Simulation summary

[HSE06@PBE] CuPt-ordered Ga0.5Al0.5As, (11-20)-oriented surface, t_film = 8.0 Å: IP = 5.52 eV
[HSE06@PBE] HgSe (mercury selenide) (No. 154), (10-10)-oriented surface, t_film = 12.4 Å: conduction band minimum below the vacuum level = 4.26 eV
[DFT (PBE)] orthorhombic nickel monosilicide (No. 62), (001)-oriented surface, t_film = 11.3 Å: E_surf = 1.88 J m-2
[DFT (PBEsol)] ordered Hf0.5Zr0.5SiS (No. 74): shear modulus (VRH average) = 93.70 GPa, E_Hill = 230.6 GPa, max. Γ phonon freq. (computed cell) = 426.7 cm^-1, ZrSiS–HfSiS mixing energy (P4/nmm endmembers as reference) = 0.305 meV/atom, ν_VRH = 0.230, aggregate compressional wave velocity VP = 6.371 km/s
[DFT-LDA] CdHgZnTe3 (No. 44), (010)-oriented surface, t_film = 4.5 Å: conduction band minimum below the vacuum level = 3.64 eV
[PBE0@PBE] 2H-tin disulfide: calculated Eg^dir = 3.281 eV; vs measured: smallest direct gap = 2.88 eV (CdI2 type (C6), direct transition, optical absorption)
[DFT (PBE)] BiAs3Al4O12 (R3m): calculated bandgap energy = 3.40 eV
[DFT (PBE)] K2Ga3 (No. 139) (remark: doubtful: it includes the strain energy of another functional's geometry): formation energy = -0.11 eV atom⁻¹
[DFT (PBEsol)] stishovite (silica): unit cell dimension a = 4.195 Å, c lattice constant = 2.678 Å, density ρ = 4.234 g/cc, ⟨dNN⟩ = 1.766 Å, shortest interatomic distance = 1.766 Å; vs measured: a = 4.181, c = 2.667 Å (300 K, diffraction), density = 4.287 g/cm³ (stishovite, calculated from cell)
[DFT-LDA] karrooite (magnesium dititanate) (No. 63), (001)-oriented surface, t_film = 4.9 Å: IP = 6.22 eV
[r2SCAN meta-GGA] TlInP2S7 (C2), Ge substituting for P, 1 in 6 (remark: doubtful: the moment doesn't fit the electron count, so bands are partly filled on this k-mesh): total spin magnetic moment of the cell = 0.666 μB, max. atomic spin moment ms = 0.187 μB
[DFT (PBEsol)] Fe2CoNiB4 (No. 6), Ga on the Fe site (site 2 of 2), 25% Ga doping: electronic density of states near the Fermi level (within about 0.4 eV) = 0.476 states/eV per atom, total spin magnetic moment of the cell = 0.000 μB, max. atomic spin moment ms = 0.000 μB
[DFT (PBEsol)] delta′-niobium nitride, (10-10)-oriented surface, t_film = 10.3 Å: electronic density of states near the Fermi level (within about 0.2 eV) = 0.511 states/eV per atom
[DFT (PBE)] Ce2O2Te (cerium oxytelluride) (No. 139): magnetic moment per atom = 0.40 μB per atom
[r²SCAN+rVV10+SOC] WMo2Si6 (No. 21) (remark: doubtful: the gap is so narrow that the bands may be crossed or inverted): calculated Eg^dir = 0.685 eV
[DFT (PBE)] BiSb3Se3Te3 (No. 8), (010)-oriented surface, t_film = 8.3 Å: calculated bandgap energy = 0.95 eV